{"formula": "rhombohedral SnBiSe3", "sg": "R-3", "case": "biaxial ε∥ = -0.8%, (0001) plane", "xc": "PET-OMat-S+D3(BJ) (machine-learned potential)", "mean atomic volume [Å^3/atom]": 28}
{"formula": "cubic Pd7Sb", "sg": "Fm-3m", "xc": "GGA-PBEsol", "mean atomic volume [Å^3/atom]": 15}
{"formula": "monoclinic CaZrTi2O7", "sg": "C2", "xc": "GGA-PBEsol", "mean atomic volume [Å^3/atom]": 14}
{"formula": "Ba2PbBi2", "sg": "Ibam", "xc": "GGA-PBEsol", "mean atomic volume [Å^3/atom]": 42}
{"formula": "cubic ZrTi3N4", "sg": "Pm-3m", "xc": "PET-MAD-S 1.6 (machine-learned potential)", "mean atomic volume [Å^3/atom]": 10}
{"formula": "orthorhombic AgCuIn2S4", "sg": "Fmm2", "xc": "GGA-PBEsol", "mean atomic volume [Å^3/atom]": 22}
{"formula": "Co2B", "sg": "P63/mmc", "xc": "r2SCAN meta-GGA", "mean atomic volume [Å^3/atom]": 9, "experiment": "Co2B (I4/mcm): volume 8.85 Å³/atom (diffraction)"}
{"formula": "Pb5Sn2Se7", "sg": "Immm", "case": "Immm order with 48% unlike pairs", "xc": "GFN1-xTB (tight binding)", "mean atomic volume [Å^3/atom]": 25}
{"formula": "rhombohedral Ti3MoB4", "sg": "R-3m", "xc": "PET-OMat-S (machine-learned potential)", "mean atomic volume [Å^3/atom]": 11}
{"formula": "trigonal In3BP3As", "sg": "P3m1", "xc": "GFN1-xTB (tight binding)", "mean atomic volume [Å^3/atom]": 23}
{"formula": "hexagonal iridium monosilicide", "sg": "P6_3/mmc", "xc": "PET-MAD-S 1.6 (machine-learned potential)", "mean atomic volume [Å^3/atom]": 15, "experiment": "IrSi (Pnma): volume 13.99 Å³/atom (diffraction)"}
{"formula": "tetragonal Rh2Pd2SbAs", "sg": "P4mm", "case": "under uniaxial strain of -2% in the [110] direction", "xc": "r2SCAN meta-GGA", "mean atomic volume [Å^3/atom]": 16}
{"formula": "monoclinic NiPtTe10", "sg": "C2/m", "case": "biaxial ε∥ = +1%, (001) plane", "xc": "SevenNet-l3i5 (machine-learned potential)", "mean atomic volume [Å^3/atom]": 30}
{"formula": "C", "sg": "R-3m", "case": "-0.5% uniaxial strain along [0001]", "xc": "DFT-LDA", "mean atomic volume [Å^3/atom]": 9, "experiment": "unstrained C (Fd-3m): volume 5.67 Å³/atom (313 K, diffraction)"}
{"formula": "tetragonal Co3Pt", "sg": "I4/mmm", "case": "under uniaxial strain of -4.5% in the [001] direction", "xc": "GGA-PBEsol", "mean atomic volume [Å^3/atom]": 12}
{"formula": "monoclinic Si2H2Cl4", "sg": "P2_1/c", "xc": "rVV10", "mean atomic volume [Å^3/atom]": 22}
{"formula": "monoclinic Co3NiAl2", "sg": "Cm", "xc": "GGA-PBEsol", "mean atomic volume [Å^3/atom]": 11}
{"formula": "Rh5Cu3", "sg": "Cmmm", "xc": "r²SCAN+rVV10", "mean atomic volume [Å^3/atom]": 13}
{"formula": "orthorhombic CCl3F", "sg": "Pnma", "case": "pressure: 6 GPa", "xc": "PET-MAD-S 1.6+D3(BJ) (machine-learned potential)", "mean atomic volume [Å^3/atom]": 17}
{"formula": "trigonal TaSn3S2Se6", "sg": "P3m1", "case": "pressure: 3 GPa", "xc": "r²SCAN+D3(BJ)", "mean atomic volume [Å^3/atom]": 23}
{"formula": "orthorhombic Pd2GeSi", "sg": "Pmma", "xc": "GGA-PBEsol", "mean atomic volume [Å^3/atom]": 15}
{"formula": "alpha-quartz GeO2", "sg": "P3121", "case": "-2% uniaxial strain along [0001]", "xc": "PET-MAD-S 1.6 (machine-learned potential)", "mean atomic volume [Å^3/atom]": 14, "experiment": "unstrained GeO2 (P3221): volume 13.53 Å³/atom (diffraction)"}
{"formula": "tetragonal Hf5S4", "sg": "I4/m", "xc": "PET-OMat-S (machine-learned potential)", "mean atomic volume [Å^3/atom]": 19}
{"formula": "orthorhombic RhSn2", "sg": "Cmce", "xc": "GGA-PBEsol", "mean atomic volume [Å^3/atom]": 20, "experiment": "RhSn2 (I4/mcm): volume 19.25 Å³/atom (diffraction)"}
{"formula": "rhombohedral Mg4Zn3O7", "sg": "R-3m", "case": "biaxial ε∥ = -2%, (0001) plane", "xc": "GGA-PBEsol", "mean atomic volume [Å^3/atom]": 9}
{"formula": "tetragonal Na2InScSe4", "sg": "I-4", "xc": "r2SCAN meta-GGA", "mean atomic volume [Å^3/atom]": 30}
{"formula": "PtCo2Ni2Al5", "sg": "R3m", "xc": "PET-OMat-S (machine-learned potential)", "mean atomic volume [Å^3/atom]": 12}
{"formula": "TiCo2Ga", "sg": "Fm-3m", "xc": "AM05", "mean atomic volume [Å^3/atom]": 12, "experiment": "volume 12.50 Å³/atom (diffraction)"}
{"formula": "V2Fe3Ni3", "sg": "Pmmm", "xc": "r2SCAN meta-GGA", "remark": "doubtful", "mean atomic volume [Å^3/atom]": 11}
{"formula": "cubic perovskite strontium nickelate", "xc": "AM05+U", "remark": "doubtful", "mean atomic volume [Å^3/atom]": 11}
{"formula": "orthorhombic BiCN2F", "sg": "Cmcm", "xc": "SevenNet-0 (machine-learned potential)", "mean atomic volume [Å^3/atom]": 13}
{"formula": "hexagonal TiPt7", "sg": "P-6m2", "xc": "r2SCAN meta-GGA", "mean atomic volume [Å^3/atom]": 15}